First-principles data

Q: What does r2SCAN meta-GGA give for MgCdRh8Zn4Si2 in I4/mmm (+1.5% shear strain between [001] and [100])?
A: The density of states within about 0.4 eV of the Fermi level is 0.314 states/eV per atom, the energy relative to the unstrained cell is 0.997 meV/atom and the shear stress is 1.557 GPa.

Q: What does SevenNet-0 (machine-learned potential) give for La4GeAsSe2 in Imma (Imma order with 46% unlike pairs)?
A: The volume is 29.6 Å³/atom.

Task: estimate the r2SCAN+rVV10 result for Pb4MnSe2Te3 in I4mm (remark: not the ground state).
Answer: net moment 0.50 μB/atom

Task: estimate the SevenNet-l3i5 (machine-learned potential) result for Hf3Ta2WN6 in P3m1.
Answer: shear modulus (Hill average) 113.2 GPa, Young's modulus (Hill average) 301.4 GPa, elastic constant C11 459.9 GPa, elastic constant C12 234.2 GPa, elastic constant C13 217.8 GPa and elastic constant C33 427.4 GPa

Task: estimate the HSE06 hybrid DFT result for Hf2ZrVMn2Si4 in Cm (+0.8% uniaxial strain along [010]).
Answer: density of states within about 0.2 eV of the Fermi level 0.338 states/eV per atom, energy relative to the unstrained cell 0.723 meV/atom and uniaxial stress, positive in tension 1.724 GPa

Q: What does SCAN give for NaLiAgF6 in P-31c (remark: doubtful: it includes the strain energy of another functional's geometry)?
A: The energy of formation is -1.95 eV/atom.

Task: estimate the optPBE-vdW result for InAl3P2SbAs in Cm (+2% biaxial strain in the (100) plane, other dimensions held).
Answer: hole mass (harmonic mean over directions) 0.218 m_e

Q: What does GGA-PBEsol give for InGeTe2 in Fd-3m?
A: The volume is 27.3 Å³/atom.

Q: What does rVV10 give for Sn4TiSSe9 in P3m1?
A: The lowest optical phonon at the zone centre (negative if imaginary) is -66.22 cm⁻¹.

Q: What does HSE06 hybrid DFT give for FeSnAl in I4mm (on the lattice of FeGaAl)?
A: The largest spin moment on one atom is 1.364 μB.

Task: estimate the GGA-PBEsol result for Fe2AlB2 MAB phase (+3.6% shear strain between [100] and [001]).
Answer: density of states within about 0.2 eV of the Fermi level 0.510 states/eV per atom, spin polarisation near the Fermi level -11.30 %, largest spin moment on one atom 1.206 μB, energy relative to the unstrained cell 6.737 meV/atom and shear stress 6.727 GPa
When unstrained Fe2AlB2 (Cmmm) is measured, the ordered moment is 1.19 μB (powder, for Fe, 2 K, saturation magnetization per Fe atom).

Task: estimate the optB88-vdW result for beta-oxygen in R-3m (at 1.5 GPa).
Answer: largest spin moment on one atom 1.000 μB